1. BaSrTi2O6 in Amm2: rigid-ion Morse (force field) (remark: doubtful) atomic volume 12 Å3/atom
2. TlReS4 in I41/amd: SevenNet-0 (machine-learned potential) (remark: doubtful: it relaxed to a cell whose proportions differ from the given one's by over 8%) atomic volume 28 Å3/atom
3. Cd2HfZrO6 in P4/mmm: MACE-MPA-0 (machine-learned potential) atomic volume 14 Å3/atom
4. indium bismuthide (InBi) in P6_3/mmc: WC atomic volume 31 Å3/atom; vs lab value: InBi (P4/nmm): volume = 29.88 Å³/atom (diffraction)
5. silicon (Si) in Pm-3m: DFT (PBE) atomic volume 16 Å3/atom; vs lab value: Si (Fd-3m): volume = 20.02 Å³/atom (298 K, diffraction)
6. BiSbV6 in P-6m2, +1% biaxial strain parallel to (11-20): DFT (PBE) atomic volume 16 Å3/atom
7. Cs2AgLaCl6 in Fm-3m: RPBE atomic volume 36 Å3/atom
8. Ga3In3PSb5 in Cm: PET-OMAD-S (machine-learned potential) atomic volume 30 Å3/atom